{"compound": "Mg₃Zn₃S₄Se₂", "space_group": "P3m1, No. 156", "method": "MACE-MPA-0 (machine-learned potential)", "heat of formation [eV atom⁻¹]": -1.05}
{"compound": "ordered W₂.₅Mo₀.₅Ni", "space_group": "P4̄m2, No. 115", "method": "DFT (r2SCAN)", "heat of formation [eV atom⁻¹]": 0.15}
{"compound": "YRhZn₂Cd₂", "space_group": "Imm2, No. 44", "method": "SOGGA", "heat of formation [eV atom⁻¹]": -0.29}
{"compound": "TaNiGa", "space_group": "P6̄2m, No. 189", "method": "DFT (r2SCAN)", "heat of formation [eV atom⁻¹]": -0.36}
{"compound": "BaRhIn2", "space_group": "Cmcm", "method": "DFT (PBEsol)", "heat of formation [eV atom⁻¹]": -0.49}
{"compound": "barium fluosilicate", "space_group": "R3̄m, No. 166", "method": "hybrid DFT (HSE06)", "heat of formation [eV atom⁻¹]": -3.71, "lab value": "formation enthalpy -2894 kJ/mol (298 K)"}
{"compound": "Ru₃RhAl₄", "space_group": "P4/mmm, No. 123", "method": "DFT (LDA)", "remark": "doubtful: it includes the strain energy of another functional's geometry", "heat of formation [eV atom⁻¹]": -0.76}
{"compound": "HfZrZn2Ga4", "space_group": "I4/mmm", "method": "optB88-vdW", "remark": "doubtful: it includes the strain energy of another functional's geometry", "heat of formation [eV atom⁻¹]": -0.41}
{"compound": "Ti2Fe", "space_group": "I4/mmm", "method": "DFT (r2SCAN)", "heat of formation [eV atom⁻¹]": -0.10}
{"compound": "KEuPdO₃", "space_group": "C2/m, No. 12", "method": "DFT (r2SCAN)", "remark": "doubtful: it includes the strain energy of another functional's geometry", "heat of formation [eV atom⁻¹]": -1.99}
{"compound": "Hf₂Rh", "space_group": "Fd3̄m, No. 227", "method": "MACE-MPA-0 (machine-learned potential)", "heat of formation [eV atom⁻¹]": -0.62, "lab value": "formation enthalpy -201 kJ/mol, or -0.693 eV per atom (give or take 0.016)"}
{"compound": "cesium diiodobromide", "space_group": "Pnma, No. 62", "method": "r²SCAN+D4", "heat of formation [eV atom⁻¹]": -1.29}
{"compound": "Mo4Cr5", "space_group": "I4/mmm", "method": "MS1", "remark": "doubtful: it includes the strain energy of another functional's geometry", "heat of formation [eV atom⁻¹]": 0.20}
{"compound": "Pt₈Ag", "space_group": "P3̄1m, No. 162", "method": "hybrid DFT (HSE06)", "remark": "doubtful: it includes the strain energy of another functional's geometry", "heat of formation [eV atom⁻¹]": 0.02}
{"compound": "Mn3Cr4Fe3CoSi5", "space_group": "R3m", "method": "DFT (r2SCAN)", "remark": "doubtful", "heat of formation [eV atom⁻¹]": -0.24}
{"compound": "D019 MoRh3", "space_group": "P63/mmc", "method": "DFT (PBEsol)", "heat of formation [eV atom⁻¹]": -0.28}
{"compound": "Zr₂NbSe₆", "space_group": "C2/m, No. 12", "system": "sheet, 1-layer", "method": "DFT (LDA)", "remark": "doubtful: it includes the strain energy of another functional's geometry", "heat of formation [eV atom⁻¹]": -1.13}
{"compound": "ZrMnGe", "space_group": "I4/mmm, No. 139", "method": "PET-OMat-S (machine-learned potential)", "heat of formation [eV atom⁻¹]": -0.60}
{"compound": "Ta₂Nb₂C₃", "space_group": "R3̄m, No. 166", "method": "PET-OMAD-S (machine-learned potential)", "heat of formation [eV atom⁻¹]": -0.62}
{"compound": "HfZr₇C₄N", "space_group": "R3m, No. 160", "method": "DFT (PBEsol)", "heat of formation [eV atom⁻¹]": -0.97}
{"compound": "InGaAlSb₃", "space_group": "P3m1, No. 156", "method": "PET-OMat-S (machine-learned potential)", "heat of formation [eV atom⁻¹]": -0.12}
{"compound": "ZrTi3PdAu", "space_group": "I4/mmm", "method": "r²SCAN+SOC", "heat of formation [eV atom⁻¹]": -0.41}
{"compound": "Co2Si", "space_group": "Pnma", "method": "DFT (PBEsol)", "heat of formation [eV atom⁻¹]": -0.54, "lab value": "formation enthalpy -27.6 kcal/mol, or -0.399 eV/atom (Co2Si type, orthorhombic)"}
{"compound": "Sc₃Ir₂Sn", "space_group": "P4/mmm, No. 123", "method": "hybrid DFT (HSE06)", "remark": "doubtful: it includes the strain energy of another functional's geometry", "heat of formation [eV atom⁻¹]": -1.03}